Q: What does DFT-PBEsol give for trigonal In5AlAs4Sb2 [P3m1, trigonal]?
A: The lowest optical-branch frequency at the BZ center (negative for an imaginary mode) is 24.71 cm^-1.

Q: What does hybrid DFT (HSE06) give for monoclinic ordered Zr0.5Ti0.5Si0.75Ge0.25Te [Cc, monoclinic] (remark: doubtful: it includes the strain energy of another functional's geometry)?
A: The formation enthalpy is -0.77 eV atom⁻¹.

Q: What does DFT (r2SCAN) give for orthorhombic Hf5CrMn6 [Immm, orthorhombic] (remark: doubtful)?
A: The formation enthalpy is -0.06 eV atom⁻¹.

Q: What does hybrid DFT (HSE06) give for hcp lanthanum?
A: The volume per atom is 39.4 A^3/atom.
Experiment gives La (Fm-3m) a volume of 37.03 Å³/atom (diffraction).

Task: estimate the MACE-MPA-0 (machine-learned potential) result for orthorhombic copper zinc silicon sulfide (Cu2ZnSiS4) [Ama2, orthorhombic].
Answer: lowest optical-branch frequency at the BZ center (negative for an imaginary mode) 63.16 cm^-1

Q: What does PET-OMat-S (machine-learned potential) give for tetragonal NbW8 [I4/mmm, tetragonal]?
A: The volume per atom is 16.4 A^3/atom.

Q: What does DFT (r2SCAN) give for monoclinic Sn4AtI7 [Cm, monoclinic] (using the Pb4AtI7 cell parameters)?
A: The orientationally averaged effective hole mass (harmonic average) is 1.232 m₀.

Task: estimate the r2SCAN+rVV10 result for trigonal Hf2NbSe3Te3 [P3m1, trigonal] (under biaxial strain of -2% in the (0001) plane).
Answer: volume per atom 25.9 A^3/atom